DFT results

formula & space group & case & method & remark & theoretical minimum direct band gap [eV] & expt. \\
\hline
PtZrSe2Te2 & - & atomically thin sheet, biaxially strained in plane by +1.5% & revTPSS & - & 0.773 & - \\
half-Heusler BiNiLu & - & (001) biaxial strain, ε = -1.5% & HSE06 hybrid DFT & - & 1.125 & - \\
Ta2HfPbSe8 & Cm, #8 & same cell size and shape as PbTiTa2Se8 & HSE06 hybrid DFT & doubtful: the step to a band edge, which was taken from another method's bands, may not hold here & 0.859 & - \\
Zr2PbBaO6 & Pm, #6 & - & HSE06@PBE & - & 5.071 & - \\
half-Heusler TiCoSb & F-43m & +2.4% biaxial strain in the (111) plane & WC & - & 1.550 & - \\
AlScN2 & I41/amd, #141 & - & DFT-LDA & - & 0.874 & - \\
VGaC2 & P3m1, #156 & - & DFT-LDA & - & 1.192 & - \\
SnHf2SiO8 & I-4m2, #119 & (001) biaxial strain, ε = -3% & LAK & - & 4.403 & - \\
4H-silicon carbide & - & initial space group P63mc & WC & - & 3.269 & SiC (cubic, F-43m): smallest direct gap 6.0 eV (300 K) \\
TiZrSe4 & P-4m2, #115 & - & SCAN & - & 0.387 & - \\
scandium tantalate & Cmc21, #36 & +2.4% uniaxial strain parallel to [100] & r2SCAN meta-GGA & - & 4.159 & - \\
MoW2O9 & Cmmm, #65 & - & LAK & - & 1.496 & - \\
hexagonal cadmium selenide & - & (0001) biaxial strain, ε = +2.4% & r2SCAN meta-GGA & - & 0.979 & unstrained CdSe (α, P63mc): band gap 1.74 eV (298 K) \\
TiSiO4 & P2 & - & AM05 & - & 3.587 & - \\
Ga3PAs2 & P3m1, #156 & [1-100]–[0001] shear strain: +3.38% & GW (G0W0 from PBE) & - & 1.525 & - \\
hexagonal lanthanum oxysulfide & - & biaxially strained by +2.4% in the (10-10) plane, cell otherwise fixed & DFT (PBE) & - & 3.027 & - \\
Hf2BiLiO6 & P4/mmm, #123 & - & HSE06@PBE & - & 3.971 & - \\
NbTa3O10 & Amm2, #38 & - & PBEsol0 & - & 4.801 & - \\
ZrSnO3 & P4mm, #99 & - & DFT (PBEsol) & - & 2.042 & - \\
zinc tungstate & - & atomically thin sheet, biaxially strained in plane by +2% & DFT-LDA & - & 3.498 & - \\
Ge3Si3N8 & C2, #5 & +2.4% strain along the [001] axis, no transverse cell relaxation & mBJ & - & 3.886 & - \\
wurtzite MgS & P63mc & - & DFT (PBEsol) & - & 3.316 & - \\
ZrHfS4 & P-3m1, #164 & - & GW (G0W0 from LDA) & - & 2.461 & - \\
α-germanium nitride & - & biaxially strained by +2% in the (10-10) plane, cell otherwise fixed & r2SCAN meta-GGA & - & 2.358 & - \\
In2AgLiSe4 & I-4, #82 & - & DFT-LDA & - & 0.731 & - \\
ZnHgTe2 & R3m & -1% biaxial strain in the (0001) plane & DFT-LDA & doubtful: the gap is so narrow that the bands may be crossed or inverted & 0.116 & - \\
Al5YN6 & P-3m1, #164 & pressurized to 8 GPa & r2SCAN meta-GGA & - & 1.509 & - \\
hexagonal gallium nitride & - & same cell size and shape as AlN & DFT (PBEsol) & - & 2.573 & unstrained GaN (wurtzite, P63mc): band gap 3.4 eV (at Γ) \\
tantalum pentoxide & Pmmn, #59 & (100) biaxial strain, ε = +1.5% & PW91 & - & 2.997 & unstrained Ta2O5 (Amm2): band gap 4.0 eV (powder, diffuse reflectance) \\
SnPb5O6 & - & atomically thin sheet & DFT (PBE) & - & 2.219 & - \\
Bi4Se3Te3 & Pm, #6 & (001) biaxial strain, ε = +1% & PBE+D3 & - & 0.630 & - \\
WTiO5 & Pm, #6 & (001) biaxial strain, ε = +2% & r²SCANh & - & 2.450 & - \\